{"formula": "GeYSbSe4", "sg": "No. 119", "xc": "GGA-PBE", "calculated band gap [eV]": 0.0}
{"formula": "LaYAl2O6", "sg": "No. 155", "xc": "GW (G0W0@PBE)", "calculated band gap [eV]": 6.9}
{"formula": "Nb2S5", "sg": "No. 55", "xc": "DFT-LDA", "calculated band gap [eV]": 0.3}
{"formula": "B1 cadmium oxide", "xc": "r²SCAN+rVV10", "calculated band gap [eV]": 0.0, "expt.": "optical gap = 2.3 eV"}
{"formula": "antimony trisulfide", "case": "atomically thin sheet", "xc": "HSE06@PBE", "calculated band gap [eV]": 1.8}
{"formula": "SrPbTi2O6", "sg": "No. 225", "case": "+2% equibiaxial strain in (001)", "xc": "GGA-PBE", "calculated band gap [eV]": 1.8, "expt.": "Pb0.5Sr0.5TiO3 (alloy): optical gap = 3.55 eV (film)"}
{"formula": "BaClI", "sg": "No. 216", "case": "cell parameters taken from SrClI", "xc": "GGA-PBEsol", "calculated band gap [eV]": 4.3}
{"formula": "Sr2ZrPbO6", "sg": "No. 123", "xc": "HSE06@PBE", "calculated band gap [eV]": 3.5}
{"formula": "KNaGeAs2", "sg": "No. 46", "case": "-1% equibiaxial strain in (001)", "xc": "HSE06@PBE", "calculated band gap [eV]": 1.3}
{"formula": "AlGa2N3", "sg": "No. 44", "xc": "PBE0@PBE", "calculated band gap [eV]": 4.4, "expt.": "AlGa2N3 (alloy, P63mc): band gap = 4.09 eV (film, photoluminescence peak)"}
{"formula": "gallium dichloride", "sg": "No. 52", "xc": "PW91", "calculated band gap [eV]": 3.5}
{"formula": "matlockite-type BaFCl", "sg": "P4/nmm", "xc": "DFT-LDA", "calculated band gap [eV]": 5.5}
{"formula": "ZrGeSi4N8", "sg": "No. 6", "xc": "HSE06@PBE", "calculated band gap [eV]": 3.9}
{"formula": "cubic Y2O3", "sg": "Ia-3", "xc": "HSE06@PBE", "calculated band gap [eV]": 5.6, "expt.": "band gap = 5.5 eV"}
{"formula": "Pb2FeNbO6", "sg": "No. 225", "case": "(001)-layered antiferromagnetic order", "xc": "GGA-PBEsol", "calculated band gap [eV]": 0.0, "expt.": "PbFe0.5Nb0.5O3 (perovskite, Cm): band gap = 2.67 eV (ceramic)"}
{"formula": "lanarkite-type dilead molybdate", "case": "+2% uniaxial deformation along [010], cell otherwise fixed", "xc": "DFT-LDA", "calculated band gap [eV]": 2.4, "expt.": "unstrained Pb2MoO5 (C2/m): band gap = 4.25 eV (single crystal, optical absorption edge)"}
{"formula": "In2BN3", "sg": "No. 36", "xc": "GGA-PBE", "calculated band gap [eV]": 0.8}
{"formula": "In2GaP3", "sg": "P3m1", "xc": "SCAN", "calculated band gap [eV]": 0.9}
{"formula": "WSSe", "sg": "No. 187", "xc": "GGA-PBEsol", "calculated band gap [eV]": 0.8, "expt.": "WSSe (P3m1): optical gap = 1.89 eV (film, 1 layer, 4 K, reflectance contrast and photoluminescence)"}
{"formula": "WMo3SSe7", "case": "sheet, -1% biaxial strain in its plane", "xc": "HSE06@PBE", "calculated band gap [eV]": 2.1}
{"formula": "InScO3", "sg": "No. 194", "case": "cell parameters taken from InAlO3", "xc": "DFT-LDA", "calculated band gap [eV]": 3.4}
{"formula": "Zn2As3I", "sg": "C2/c", "case": "-0.75% uniaxial strain along [010]", "xc": "HSE06@PBE", "calculated band gap [eV]": 1.6}
{"formula": "Cd2SSe", "sg": "No. 5", "xc": "HSE", "calculated band gap [eV]": 1.8}
{"formula": "In4Al2P5As", "sg": "No. 25", "xc": "r²SCAN", "calculated band gap [eV]": 1.6}